rhombohedral GaF3 by B3LYP → mean atomic volume 12.6 Å³/atom [lab value: volume = 11.77 Å³/atom (293 K, diffraction)]
K3Nb2AsSe11 [#9] by r²SCANh → calculated E_gap 2.02 eV
Rb5Li6B11O22 [#5] by r²SCAN+D4 → lattice constant a 11.576 angstrom, lattice constant b 7.099 angstrom, unit-cell edge length c 13.671 angstrom, lattice angle β 106.64 deg
orthorhombic YFeO3 by PBEsol → lattice constant a 5.601 angstrom, lattice constant b 7.512 angstrom, unit-cell edge length c 5.210 angstrom [lab value: a = 5.282, b = 5.595, c = 7.605 Å (orthorhombic perovskite, Pbnm setting, on the paper's own axes)]
Ti2GeC MAX phase [#194] by rVV10 → C33 281 GPa, C44 112 GPa, C66 100 GPa
scheelite-type LiGdF4 by HSE06 → orientation-averaged shear modulus G 33.2 GPa, Young's modulus (isotropic average) 87.6 GPa, ν_iso 0.320, C11 116 GPa, C12 53.8 GPa, C13 61.0 GPa
hcp Tl by AM05 → speed of sound for longitudinal waves 1.90 km/s, transverse sound velocity 0.768 km/s, Debye temperature θ_D 82.4 K [lab value: longitudinal speed of sound = 1.63 km/s (hcp), transverse speed of sound = 480 m/s, Debye temperature = 78 K (hcp)]
Os2Si3 [#60] by HSE06+D3 → formation energy -0.65 eV atom⁻¹ [lab value: formation enthalpy = -49.5 kcal/mol (298 K)]